Calculated properties

- CHfSiZr (space group P4/mmm, tetragonal): PBEsol bulk modulus 161 GPa
- IrPt (space group P4/mmm, tetragonal): PBEsol density 22.16 g/cm³, mean distance to the nearest neighbour 2.734 Å, mean distance from Pt to its 12 nearest neighbours 2.738 Å, mean distance from Ir to its 12 nearest neighbours 2.738 Å
- Al3CoNiPt (space group P4mm, tetragonal): r2SCAN energy of formation -0.7 eV per atom
- hexagonal CW (space group P-6m2, hexagonal): revPBE resistivity times mean free path, ρλ (along c) 30.57 10⁻¹⁶ Ω m²
- B3N2P (space group Imm2, orthorhombic): PET-OMAD-S (machine-learned potential) volume 8 Å³ per atom
- rock-salt LaTe (space group Fm-3m, cubic), under 1.5 GPa: r2SCAN volume 33 Å³ per atom [measured: LaTe (Fm-3m) at ambient pressure: volume 32.91 Å³/atom (diffraction)]
- AlIn3P4 (space group P-43m, cubic): PW91 (remark: doubtful: it includes the strain energy of another functional's geometry) energy of mixing from InP and AlP in the F-43m structure 10.12 meV/atom
- rock-salt NbC (space group Fm-3m), +0.75% uniaxial strain along [001]: r2SCAN volume 11 Å³ per atom [measured: unstrained NbC (Fm-3m): volume 11.16 Å³/atom (diffraction)]
- cubic BN, +1.2% [001] uniaxial strain: HSE06@PBE calculated smallest direct gap 10.50 eV [measured: BN (hexagonal (h-BN), P63/mmc): smallest direct gap 6.4 eV (film, 300 K, photocurrent spectroscopy)]
- GeSi3 (space group R3m, rhombohedral): PET-OMAD-S (machine-learned potential) volume 21 Å³ per atom
- Na8OS3 (space group Pm-3m, cubic): PBE mean electron mass 0.30 electron masses
- Al2RhTa (space group P4/mmm, tetragonal): PW91 volume 15 Å³ per atom
- Ni3Sn2Te2 (space group R-3m, rhombohedral): LDA (remark: doubtful: it includes the strain energy of another functional's geometry) energy of formation 0.0 eV per atom
- AlCu (space group R-3m, rhombohedral): PET-OMAD-S (machine-learned potential) bulk modulus 108 GPa
- CNVW (space group R3m, rhombohedral): LDA density of states within about 0.2 eV of the Fermi level 0.440 states/eV per atom, mean Fermi velocity 4.532 10⁵ m/s
- Ti2Ga (space group P63/mmc): vdW-DF-C09 volume 16 Å³ per atom [measured: volume 16.15 Å³/atom (diffraction)]